DFT results

| crystal | space group | system | theory | remark | result | measured |
|---|---|---|---|---|---|---|
| HfTi3N4 | P4/mmm | +3% biaxial strain in the (100) plane, other dimensions held | MACE-MPA-0 (machine-learned potential) | - | E_strain 31.20 meV atom⁻¹; average in-plane stress (σxx + σyy)/2 (tensile > 0) 15.34 GPa | - |
| Rb₄HCl₃ | #74 | - | DFT (PBEsol) | - | electron effective mass m* 0.78 mₑ | - |
| Hf₂TiSnS₈ | - | 2D sheet, +3.2% biaxial strain in its plane | SevenNet-0 (machine-learned potential) | - | E_strain 16.88 meV atom⁻¹; mean in-plane 2D stress (positive = tensile) 2.119 N/m | - |
| WMoS₂Se₂ | #156 | - | PBE+D3(BJ) | - | ΔHf -0.79 eV/atom | - |
| InS | #225 | - | r2SCAN+D3(BJ) | doubtful: it includes the strain energy of another functional's geometry | relative energy E_rel (reference: P63/mmc structure) 141.4 meV atom⁻¹ | - |
| MgCd₃Zn₂S₆ | #156 | - | DFT (PBE) | - | length of lattice vector a 4.043 Å; cell parameter along the c axis 19.96 Å; mass density 4.023 g/cm^3; average nearest-neighbor distance 2.437 Å; distance from zinc to the closest atom in its first coordination shell 2.350 Å; d_max from Zn to its first coordination shell 2.438 Å | - |
| 4H-ZnS | #186 | - | HSE06@PBE | - | theoretical lowest direct bandgap 3.598 eV | band gap = 3.85 eV (4H) |
| CoNiSi4 | R-3m | - | DFT (PBE) | - | V/N 13.0 Å^3/atom | - |
| LiHoSe₂ | #166 | - | PW91 | - | maximum spin magnetic moment on a single atom 3.730 Bohr magnetons | - |
| ZrTi3O8 | P2 | at 15 GPa | DFT (PBEsol) | - | mass density 5.321 g/cm^3; average nearest-neighbor distance 1.887 Å; distance from zirconium to the closest atom in its first coordination shell 2.053 Å; d_max from Zr to its first coordination shell 2.151 Å; dilatation ΔV/V -11.52 % | - |
| Sn₂GeSi | #6 | +1.2% shear strain between [010] and [100] | PBE+D3 | - | density of states within about 0.4 eV of the Fermi energy 0.087 states/eV per atom; E_strain 0.407 meV atom⁻¹; τ 0.384 GPa | - |
| MgSnS₂ | #123 | - | DFT (PBEsol) | - | V/N 21.2 Å^3/atom | - |
| orthorhombic OsB2 | Pmmn | at 8 GPa | r2SCAN meta-GGA | - | length of lattice vector a 2.854 Å; b lattice parameter 4.656 Å; cell parameter along the c axis 4.056 Å; mass density 13.06 g/cm^3; average nearest-neighbor distance 1.924 Å; distance from boron to the closest atom in its first coordination shell 1.806 Å | OsB2 (orthorhombic OsB2 type, Pmmn): a = 4.673, b = 2.87, c = 4.079 Å (single crystal, 100 K, Pmmn setting, single-crystal XRD, on the paper's own axes); OsB2 (orthorhombic, Pmmn) at ambient pressure: density = 12.83 g/cm³ (theoretical density) |
| TiPtSSe₃ | #156 | on the lattice of HfPtSSe3 | LDA+SOC | - | theoretical electronic band gap 0.00 eV | - |
| AuCd | P63/mmc | - | r2SCAN meta-GGA | - | density of states within about 0.2 eV of the Fermi energy 0.250 states/eV per atom; average band velocity magnitude at EF 11.82 10⁵ m/s | - |
| FePtNi₂ | #187 | +2.4% uniaxial strain along [1-100] | EAM (force field) | - | E_strain 2.518 meV atom⁻¹; σ (uniaxial, tension positive) 2.926 GPa | - |